Calculated properties

crystal; space group; case; theory; remark; result; expt.
ZnIn; Pmma, No. 51; in the MgZn lattice; DFT-PBE; -; "mean nearest-neighbour (NN) spacing 2.838 Å; average of the 12 shortest interatomic distances from the In site 2.958 Å"; -
α-Al; -; -1% (001) biaxial strain; DFT-PBEsol; -; mean atomic volume 15.9 A^3/atom; unstrained Al (Fm-3m): volume = 16.60 Å³/atom (diffraction)
MgZnO2; P3m1, No. 156; P3m1 ordering, 33% unlike pairs; DFT-PBEsol; -; calculated bandgap 1.50 eV; Mg0.5Zn0.5O (alloy): band gap = 4.5 eV (film)
HfZrN2; P4/mmm, No. 123; -; HSE03; -; calculated bandgap 0.00 eV; -
LaYLu2O6; R32, No. 155; -; HSE06@PBE; -; calculated minimum direct energy gap 5.860 eV; -
IrCoSi2; P21; +1% uniaxial strain along [100]; PET-OMat-S (machine-learned potential); -; mean atomic volume 12.3 A^3/atom; -
NbWV2Si4; Pmm2; on the lattice of NbZrV2Si4; DFT-r2SCAN; -; calculated bandgap 0.00 eV; -
LiNbO3-type MnSnO3; -; -2% (0001) biaxial strain; SevenNet-l3i5 (machine-learned potential); -; "E_strain 8.403 meV/atom; average in-plane stress (tensile positive) -5.486 GPa"; -
Au4Li; R-3m, No. 166; -; RPBE; -; mean atomic volume 17.9 A^3/atom; -
Ni4Sn3Si; Pm; -; DFT-r2SCAN; -; "cell parameter a 5.744 Å; lattice constant b 3.610 Å; lattice parameter c 6.005 Å; theoretical density 8.255 g/cm3; mean nearest-neighbour (NN) spacing 2.419 Å; interaxial angle β in the conventional cell 90.08 deg"; -
MgO; Fm-3m; -; DFT-PBE; without LO-TO splitting; highest phonon wavenumber at q = 0 (without LO–TO splitting) 368 1/cm; highest zone-centre phonon = 396.5 cm⁻¹ (rocksalt, single crystal, 295 K, infrared reflectance)
ZrSnS4; -; 2D sheet, in the ZrSnSe4 lattice; DFT-PBE; -; valence band maximum below the vacuum level 6.71 eV; -
HfTaSi; Amm2, No. 38; uniaxially strained by -1.5% along [010]; CHGNet 0.3.0 (machine-learned potential); -; mean atomic volume 17.5 A^3/atom; -
Fe; Fm-3m, No. 225; +4.5% biaxial strain in (110), no Poisson relaxation; DFT-PBEsol; doubtful; magnetization M 1.18 μB per atom; unstrained Fe (bcc, Im-3m): saturation moment per atom = 2.219 μB (extrapolated to 0 K)
InSb; Immm, No. 71; -; DFT-PBEsol; -; longest Sb bond length in the first coordination shell 3.202 Å; -
W5Mo3; P2, No. 3; strained +1.12% in shear between [001] and [010]; DFT-PBE; -; "density of electronic states g(E) within roughly 0.2 eV on either side of the Fermi level 0.507 states/eV per atom; E_strain 0.857 meV/atom; σ_shear 1.504 GPa"; -
HfWO5; I4mm, No. 107; -; MACE-MPA-0 (machine-learned potential); -; mean atomic volume 20.0 A^3/atom; -
Ta2NbC3; P-6m2, No. 187; -; DFT-r2SCAN; -; formation energy from the elements -0.58 eV/atom; -
LiBaAs; P-6m2; +2.4% biaxial strain in the (0001) plane, other dimensions held; DFT-PBE; -; lowest zone-center optical phonon frequency (negative if imaginary) 67.10 1/cm; -
B4 ZnO; -; -; PBE0@PBE; -; calculated minimum direct energy gap 3.249 eV; band gap = 3.37 eV (wurtzite, bulk)
D022 NbPd3; I4/mmm; -2.4% biaxial strain in the (100) plane; DFT-PBE; -; mean atomic volume 15.4 A^3/atom; unstrained NbPd3 (I4/mmm): volume = 15.01 Å³/atom (diffraction)
Ge5Si7; P3m1; -1.5% biaxial strain in the (10-10) plane, other dimensions held; DFT-PBE; -; "E_strain 6.232 meV/atom; average in-plane stress (tensile positive) -3.165 GPa"; -
AlBiFe2O6; R3, No. 146; -; RPBE; -; max. atomic spin moment ms 3.775 Bohr magnetons; -
CaMnFeP2; I-4m2; -; DFT-PBE; -; magnetization M 0.20 μB per atom; -